Simulation summary

crystal	symmetry	case	experimental value	method	remark	result
YLF (LiYF4)	-	-	bulk modulus = 81 GPa	rev-vdW-DF2	-	bulk modulus 83 GPa
cesium mercury sulfide (Cs2Hg6S7)	P4_2nm, #102	-	band gap = 1.63 eV (tetragonal)	r²SCAN+D3	-	theoretical band gap 0.98 eV
Ca3WO6	P21/c	-	formation enthalpy = -2930 kJ/mol (298 K, thermochemical tables)	r²SCAN+rVV10	-	formation energy -3.11 eV/atom
alpha-Ta5Si3	I4/mcm, #140	-	volume = 15.76 Å³/atom (diffraction)	MACE-MPA-0 (a learned potential that was trained on PBE), at its own relaxed structure and not DFT's	-	volume 15.8 Å³/atom
perovskite HoCoO3	-	-	a = 5.416, b = 7.375, c = 5.144 Å (diffraction, on the paper's own axes)	PBEsol	-	lattice constant a 5.431 Å; lattice constant b 7.272 Å; lattice constant c 5.037 Å
cubic vacancy-ordered double perovskite Rb2TeI6	-	-	-	rVV10	-	lattice constant a 11.647 Å
CuAl2O4	Fd-3m	-	formation enthalpy = -1823 kJ/mol (298 K)	vdW-DF-cx	-	formation energy -2.38 eV/atom
CsCl-type TlBr	Pm-3m	on the r2SCAN+rVV10 structure	smallest direct gap = 3.05 eV (optical)	QSGW with the vertex	-	theoretical least direct gap 3.52 eV
rubidium copper zirconium sulfide (RbCuZrS3)	Cmcm, #63	-	a = 3.76 Å (single crystal, 293 K, single-crystal X-ray diffraction, on the paper's own axes)	PBEsol	-	lattice constant a 3.716 Å; lattice constant b 14.581 Å; lattice constant c 9.697 Å
rock-salt HfC	Fm-3m	-	-	PBE	-	volume 12.6 Å³/atom
Ce-Ni compound Ce7Ni3	P6_3mc, #186	-	-	rVV10	-	formation energy -0.19 eV/atom
barium erbium zinc oxide (BaEr2ZnO5)	Pnma, #62	-	volume = 13.61 Å³/atom (diffraction)	r²SCAN+rVV10	-	volume 13.3 Å³/atom
B2 ScAl	Pm-3m, #221	-	-	r²SCAN+D4	-	formation energy -0.47 eV/atom
Fe3Si	Fm-3m	-	volume = 11.24 Å³/atom (diffraction)	optB86b-vdW	-	volume 10.8 Å³/atom
double perovskite Cs2TlAgBr6	-	-	band gap = 0.95 eV (double perovskite, direct, parity-forbidden transition)	B3LYP	-	theoretical band gap 0.40 eV
cesium silver titanium sulfide (Cs2Ag2TiS4)	P4_2/mcm, #132	-	a = 6.024, c = 13.566 Å (153 K, X-ray diffraction)	BEEF-vdW	-	lattice constant a 6.180 Å; lattice constant c 14.075 Å
pyrite-type NiSe2	Pa-3, #205	-	formation enthalpy = -109 kJ/mol, or -0.376 eV per atom (give or take 0.044, at 298 K)	BEEF-vdW	-	formation energy -0.18 eV/atom
Eu2O2(SO4)	C2/c, #15	-	-	r²SCAN0	-	spin moment of Eu 5.90 μB; spin moment of O 0.05 μB
barium yttrium copper oxide (Ba2YCu3O7)	Pmmm, #47	-	bulk modulus = 114.8 GPa (single crystal, high-pressure X-ray diffraction)	vdW-DF3-opt2, Reuss's bound, as under hydrostatic pressure	-	bulk modulus 121 GPa
Hf2SnC MAX phase	P6_3/mmc, #194	-	a = 3.32, c = 14.388 Å	r²SCAN+D3	-	lattice constant a 3.314 Å; lattice constant c 14.386 Å
Na2CdGe2Se6	Cc, #9	-	-	MS2	-	lattice constant a 7.641 Å; lattice constant b 13.246 Å; lattice constant c 12.136 Å; cell angle β 98.31 degrees
BiPS4	Ibca, #73	-	a = 10.601, b = 11.112, c = 19.661 Å (diffraction, on the paper's own axes)	PBE	-	lattice constant a 11.351 Å; lattice constant b 10.798 Å; lattice constant c 19.923 Å
potassium tungsten oxide (K2WO4)	C2/m, #12	-	volume = 18.36 Å³/atom (diffraction)	B3LYP	-	volume 19.3 Å³/atom
defect chalcopyrite CdIn2Te4	-	-	a = 6.205, c = 12.4 Å (thiogallate)	HSE06	-	lattice constant a 6.364 Å; lattice constant c 12.540 Å
Tl2S	R3	-	volume = 28.71 Å³/atom (diffraction)	optB86b-vdW	-	volume 29.5 Å³/atom
marcasite-type OsP2	Pnnm, #58	-	formation enthalpy = -33 kcal/mol, or -0.477 eV/atom (298 K)	r2SCAN	-	formation energy -0.60 eV/atom
chalcopyrite CdGeAs2	-	-	formation enthalpy = -64.8 kJ/mol	HSE06	-	formation energy -0.14 eV/atom
rock-salt SmTe	-	explicit 4f valence electrons	a = 6.594 Å (cubic)	B3LYP	-	lattice constant a 6.758 Å
lithium zinc phosphide (LiZnP)	F-43m, #216	-	a = 5.76 Å (filled zincblende)	PBE	-	lattice constant a 5.748 Å
hexagonal perovskite Ba5Nb4O15	-	-	a = 5.795, c = 11.788 Å (293 K, powder X-ray diffraction)	revPBE	-	lattice constant a 5.888 Å; lattice constant c 12.033 Å
alpha-CuGaO2	-	-	highest zone-centre phonon = 729 cm⁻¹ (rhombohedral delafossite, Raman spectroscopy)	PBEsol, harmonic, on the crystal relaxed again in that	without LO-TO splitting	highest zone-center phonon frequency 705 cm-1
rock-salt CsF	Fm-3m, #225	-	electronic permittivity = 2.17 (low temperature)	PBE+D3	-	electronic permittivity 2.33